Simulation summary

Compound  Space group  Case  Theory  Result  measured
K$_9$O$_9$Rh$_2$  #1  -  r²SCAN  magnetic moment 0.35 μB/atom  -
AuBa$_2$Sb  #225  start: r²SCAN  GW (G0W0@r²SCAN)  calculated band-gap energy 1.17 eV  -
NbRhGe  Pnma  -  PBE  volumetric mass density 9.49 g cm⁻³; energy relative to competing phases -103 meV per atom; cohesive energy (E$_{coh}$) 6.10 eV atom⁻¹; density of states at the Fermi level 0.23 per eV per atom  -
F$_5$FeKRb$_2$  #46  -  r²SCAN+U  magnetic moment 0.00 μB/atom  -
Fe$_2$NiO$_6$Ta  #1  -  r²SCAN  volumetric mass density 7.02 g cm⁻³; cohesive energy (E$_{coh}$) 5.91 eV atom⁻¹  -
SbCl3F2  P63/mmc  -  r²SCAN+D4  crystal lattice energy 42.3 kJ/mol  -
Ba$_7$Gd$_2$O$_{10}$  #166  -  r²SCAN  formation enthalpy -2.99 eV atom⁻¹  -
FeNiY  #74  -  r²SCAN  formation enthalpy -0.15 eV atom⁻¹  -
CrMnRbS$_2$  #119  -  r²SCAN  volumetric mass density 3.83 g cm⁻³; energy relative to competing phases 16 meV per atom; cohesive energy (E$_{coh}$) 3.77 eV atom⁻¹  -
Rb$_5$Te$_3$  #87  -  r²SCAN+rVV10  V/N 41.7 Å3/atom  -
HgWTe2  P-6m2  -  r²SCAN+D4  V/N 27.2 Å3/atom  -
LiGaSn  P63mc  -  r²SCAN  formation enthalpy -0.28 eV atom⁻¹  -
Fe$_5$O$_8$  #216  -  r²SCAN  V/N 11.1 Å3/atom  -
Ho$_4$OsZn$_3$  #123  -  r²SCAN  formation enthalpy -0.42 eV atom⁻¹  -
BaKO$_6$Ta$_2$  #123  -  r²SCAN  formation enthalpy -3.07 eV atom⁻¹  -
MnOSnY  #11  -  r²SCAN  magnetic moment 0.00 μB/atom  -
β′-AlNi$_2$Ti  -  -  r²SCAN  formation enthalpy -0.64 eV atom⁻¹  -
TlOCN  Ima2  -  r²SCAN  formation enthalpy -0.53 eV atom⁻¹  -
potassium hexafluorotantalate(V)  #163  -  HSE06  calculated smallest direct gap 8.82 eV  -
Bi$_2$CsCuS$_4$  #160  -  r²SCAN+rVV10  V/N 25.6 Å3/atom  Bi2CsCuS4 (Cmc21): volume 26.35 Å³/atom (diffraction)
CrCsF$_4$  #189  -  r²SCAN+U  magnetic moment 0.00 μB/atom  -
Co$_2$Mn$_3$Y  #65  -  r²SCAN  site magnetic moment (max.) 3.71 μ_B; μ_0M_s 0.58 T; magnitude of the spin polarisation of the Fermi-level density of states 38 %; E(lowest non-FM order) − E(FM) -25.6 meV per magnetic atom  -
CuNiSi$_2$Y  #119  -  r²SCAN  formation enthalpy -0.75 eV atom⁻¹  -
PaRbSe$_3$  #62  -  r²SCAN  magnetic moment 0.00 μB/atom  -
CsLuO$_8$Rb$_2$Ta$_2$  #164  -  mBJ  calculated difference between the lowest direct gap and the fundamental band gap in mBJ 0.00 eV  -
Cu$_3$Li  #123  -  PBEsol  V/N 11.8 Å3/atom  -
AsCaNa  #189  -  HSE06  calculated smallest direct gap 1.66 eV  -
Ca$_3$FeGe$_3$Mn$_2$  #67  -  r²SCAN  volumetric mass density 4.42 g cm⁻³; energy relative to competing phases 57 meV per atom; cohesive energy (E$_{coh}$) 3.75 eV atom⁻¹  -
Mg$_5$Ni$_3$Zn$_2$  #63  -  r²SCAN  V/N 16.2 Å3/atom  -
Al$_{16}$Ba$_5$S$_{29}$  #1  -  HSEsol  V/N 22.7 Å3/atom  -
O$_4$Ta$_2$V  #58  -  r²SCAN  volumetric mass density 9.90 g cm⁻³; energy relative to competing phases 83 meV per atom; cohesive energy (E$_{coh}$) 7.04 eV atom⁻¹  -
MgO$_{12}$Pb$_4$Ti$_2$W  #139  -  r²SCAN  formation enthalpy -2.30 eV atom⁻¹  -